Simulation summary

Compound  Space group  System  Functional  Remark  Electronic permittivity  experiment
zinc-blende indium monophosphide  F$\bar{4}$3m  on the r2SCAN+rVV10 structure  HSE06  on the structure from r²SCAN+rVV10  9.07  electronic permittivity = 9.52 (300 K)
aragonite calcium carbonate  -  -  r2SCANh  -  2.69  CaCO3 (calcite, R-3c): electronic permittivity = 2.182 (along c, extrapolated from visible refractive index, refractive index dispersion)
tetragonal LB4  I4$_{1}$cd  -  HSE06  -  2.41  -
monoclinic calcium metavanadate  C2/m  -  r2SCAN  -  3.74  -
tetragonal scheelite bismuth vanadium tetraoxide  -  -  revPBE+D3  -  6.99  -
orthorhombic Er-211  Pnma  -  PBEsol  -  7.08  -
trigonal (NH$_{4}$)$_{6}$Sb$_{4}$(SO$_{4}$)$_{3}$F$_{12}$  P3  -  PBE+D3  -  2.63  -
alpha-SnS  Pnma  on the r2SCAN+rVV10 structure  r2SCAN+rVV10 with independent particles and r2SCAN+rVV10's gap  -  12.9  electronic permittivity = 19 (single crystal, along b, 300 K, oscillator fit to polarised far-infrared reflectivity)
paraelectric antimony sulphoiodide  Pnma  -  r2SCAN  -  8.21  SbSI (phase not stated): electronic permittivity = 10 (along c, 295 K)
KTiO(AsO4)  Pna21  -  HSE06  -  3.19  -
delafossite copper aluminum dioxide  R$\bar{3}$m  -  revPBE+D3  -  5.65  electronic permittivity = 3.6 (single crystal, along c, refractive index from interference fringes)
kyawthuite (bismuth antimonate)  -  -  HSE06+D3  -  4.69  -
ZrTe3O8  Ia-3  -  r2SCAN+D3  -  4.47  -
3C-carborundum  -  -  r2SCAN0  -  6.06  electronic permittivity = 6.52 (3C, index squared extrapolated to zero photon energy, refractive index extrapolation)
orthorhombic diantimony triselenide  -  on the r2SCAN+rVV10 structure  r2SCAN  -  15.0  electronic permittivity = 15.1 (Sb2S3 type, single crystal, along c, 300 K, infrared reflectivity)
monoclinic BaSm$_{2}$Ti$_{4}$O$_{12}$  Pm  -  revPBE+D3  -  5.99  -